PBEsol gives a two-dimensional crystal of ordered Sn0.5Ge0.5Te (+4% biaxial strain in its plane) (remark: doubtful) an ionization potential of 4.5 eV.

LDA predicts that rhombohedral LaAlO3 [R-3c] (+2% biaxial strain in the (11-20) plane) has a volume of 11 Å³/atom. Experiment gives unstrained LaAlO3 (R-3c) a volume of 10.85 Å³/atom (diffraction).

PBE gives NaCl-type thallous bromide (on the lattice of TlCl) a bulk modulus of 28 GPa. In experiments on unstrained TlBr (Pm-3m), the bulk modulus is 22.46 GPa.

r2SCAN gives monoclinic InCu7O4 [C2/m] (-1% biaxial strain in the (001) plane) a longest distance from Cu to its first shell of neighbours of 1.850 Å.

PET-OMat-S (machine-learned potential) gives CoAl3 [P4/mmm] a lowest optical phonon at the zone centre (negative if imaginary) of 72.84 cm⁻¹.

rVV10 gives VAsCl [Amm2] (-3% biaxial strain in the (100) plane) a magnetic moment of 0.0 μB/atom.

LDA gives monoclinic MoReSe4 [Cm] (-3.6% uniaxial strain along [100]) a density of states within about 0.2 eV of the Fermi level of 0.447 states/eV per atom.

MACE-MPA-0 (machine-learned potential) predicts that trigonal ordered AlP0.5As0.5 [P3m1] has a volume of 22 Å³/atom.

LDA (VWN) gives hexagonal KCo2Zn9 [P6/mmm] a density of states within about 0.4 eV of the Fermi level of 0.530 states/eV per atom.

PBE gives trigonal CoNi2Si6 [P-3m1] (+1% biaxial strain in the (0001) plane) a strain normal to the (0001) plane of -0.464 %.

LDA predicts that WC-type molybdenum monophosphide (at 5 GPa) has a density of states within about 0.2 eV of the Fermi level of 0.358 states/eV per atom and a mean Fermi velocity of 6.659 10⁵ m/s.

LDA gives trigonal AlBNP [P3m1] (+2% biaxial strain in the (0001) plane) a volume of 12 Å³/atom.

r2SCAN predicts that orthorhombic In2Ga2SeTe3 [Pmm2] (+1.5% shear strain between [001] and [100]) has a mean distance to the nearest neighbour of 2.895 Å, a shortest distance from Ga to its first shell of neighbours of 2.806 Å and a longest distance from Ga to its first shell of neighbours of 3.044 Å.

PBE gives LiFe6Ge3Si [R3m] (-3.6% uniaxial strain along [0001]) a magnetic moment of 0.8 μB/atom.

PET-OMAD-S+D3(BJ) (machine-learned potential) gives rhombohedral Sb2Te3 (antimony tritelluride) [R-3m] (-0.75% uniaxial strain along [11-20]) a volume of 30 Å³/atom. When unstrained Sb2Te3 (R-3m) is measured, the volume is 31.97 Å³/atom (302 K, diffraction).

PBE predicts that hexagonal IrCo [P6_3/mmc] (+2.4% biaxial strain in the (0001) plane) (remark: not the ground state) has a magnetic moment of 0.9 μB/atom.

PBEsol gives tetragonal La2ScFeO6 [P4/mmm] a magnetic moment of 0.2 μB/atom.

r2SCAN gives rhombohedral PbAl2HfO6 [R32] a volume of 10 Å³/atom.

r2SCAN predicts that cubic Mg4GeBr4 [P-43m] has a calculated smallest direct gap of 1.137 eV.

PET-MAD-S 1.6 (machine-learned potential) gives kyanite (Al2SiO5) [P-1] (+2% uniaxial strain along [001]) a volume of 9 Å³/atom. Measurements on unstrained Al2SiO5 (P-1) find a volume of 9.19 Å³/atom (diffraction).

PBEsol gives RhCuAl [Pmmm] a density of 6.878 g/cm³, a mean distance to the nearest neighbour of 2.423 Å, a lattice constant a of 2.687 Å, a lattice constant b of 4.150 Å, a lattice constant c of 12.56 Å and a mean distance from the Rh site to its 10 nearest neighbours of 2.635 Å.

PBEsol gives trigonal Sb2AlNP2 [P3m1] a formation energy of 0.2 eV/atom.

PBE+U gives rhombohedral AuVO2 [R-3m] a magnetic moment of 0.3 μB/atom.

HSE06 predicts that trigonal WSSe [P-3m1] has a calculated band gap of 1.2 eV. Experimentally, WSSe (P3m1) has an optical gap of 1.89 eV (film, 1 layer, 4 K, reflectance contrast and photoluminescence).